Simulation summary

LDA gives orthorhombic ordered Sn0.5Ge0.5O2 in Cmmm (remark: without LO-TO splitting) a highest-frequency Γ mode without LO–TO splitting of 807 cm-1.
SevenNet-l3i5+D3(BJ) (machine-learned potential) predicts that trigonal In2 Te6 Zn3 in P3m1 (remark: without LO-TO splitting) has a highest-frequency Γ mode without LO–TO splitting of 188 cm-1.
vdW-DF-cx gives orthorhombic Si5 Sn1 in Imm2 (remark: without LO-TO splitting) a highest-frequency Γ mode without LO–TO splitting of 501 cm-1.
PBEsol predicts that orthorhombic ordered Cd0.5Zn0.5Se0.5Te0.5 in Pmm2 (remark: without LO-TO splitting) has a highest-frequency Γ mode without LO–TO splitting of 186 cm-1.
SevenNet-0+D3(BJ) (machine-learned potential) predicts that hexagonal Mo1 S1 Se1 in P-6m2 (shear strain of +4.5% between the [11-20] and [1-100] directions) (remark: without LO-TO splitting) has a highest-frequency Γ mode without LO–TO splitting of 434 cm-1. Measurements on Mo1 S1 Se1 (P3m1) find a highest zone-centre phonon of 442 cm⁻¹ (film, 1 layer, 10 K, Raman).
r2SCAN predicts that Sr2PbZrO6 in Fm-3m (at 5 GPa) (remark: without LO-TO splitting) has a highest-frequency Γ mode without LO–TO splitting of 849 cm-1.
LDA+U predicts that cuprite-type disilver oxide (remark: without LO-TO splitting) has a highest-frequency Γ mode without LO–TO splitting of 599 cm-1. In experiments on Ag2O (Pn-3m), the highest zone-centre phonon is 540 cm⁻¹ (powder, 300 K, far-infrared absorption).
PBEsol gives HfNbC2 in P4/mmm (remark: without LO-TO splitting) a highest-frequency Γ mode without LO–TO splitting of 629 cm-1.
PET-OMAD-S (machine-learned potential) gives orthorhombic ordered In0.75Ga0.25Sb0.5P0.5 in Cmm2 (external pressure of 2 GPa) (remark: without LO-TO splitting) a highest-frequency Γ mode without LO–TO splitting of 310 cm-1.
PBEsol predicts that hexagonal Pb1 Se2 Zn1 in P63mc (remark: without LO-TO splitting) has a highest-frequency Γ mode without LO–TO splitting of 210 cm-1.
CHGNet 0.3.0+D3(BJ) (machine-learned potential) predicts that cubic caesium lead bromide (remark: without LO-TO splitting) has a highest-frequency Γ mode without LO–TO splitting of 115 cm-1.
PBE+D4 predicts that hexagonal ordered AlSe0.5S0.5 in P-6m2 (remark: without LO-TO splitting) has a highest-frequency Γ mode without LO–TO splitting of 483 cm-1.
PBE predicts that monoclinic ordered Al0.5Ga1.5O3 in Cm (remark: without LO-TO splitting) has a highest-frequency Γ mode without LO–TO splitting of 736 cm-1.
PET-OMat-S+D3(BJ) (machine-learned potential) gives trigonal ordered In0.5Ga0.5Se0.75Te0.25 in P3m1 (remark: without LO-TO splitting) a highest-frequency Γ mode without LO–TO splitting of 253 cm-1.
r2SCAN gives rock-salt PbSe in Fm-3m (+2% biaxial strain in the (001) plane) (remark: without LO-TO splitting) a highest-frequency Γ mode without LO–TO splitting of 30 cm-1. Measurements on unstrained PbSe (Fm-3m) find a zone-centre TO phonon of 44 cm⁻¹ (300 K).
PBE predicts that orthorhombic ordered W0.5Mo0.5O3 in Pmm2 (remark: without LO-TO splitting) has a highest-frequency Γ mode without LO–TO splitting of 935 cm-1.